Computed values

With SevenNet-0 (machine-learned potential), we obtain for tetragonal KCuC2 in P4/mmm (remark: without LO-TO splitting) a highest zone-center phonon of 1922 cm⁻¹. Measurements on KCuC2 (P42/mmc) find a highest zone-centre phonon of 1959 cm⁻¹ (powder, Raman).
Calculations on TiReCo4 in F-43m with MACE-MPA-0 (machine-learned potential) (remark: without LO-TO splitting) yield a highest zone-center phonon of 350 cm⁻¹.
Calculations on hunchunite (Au2Pb) (biaxial ε∥ = -1.5%, (001) plane) with LDA (remark: without LO-TO splitting) yield a highest zone-center phonon of 227 cm⁻¹.
With PBEsol, we obtain for tetragonal Ca4Au3Sb in I4/mmm (remark: without LO-TO splitting) a highest zone-center phonon of 233 cm⁻¹.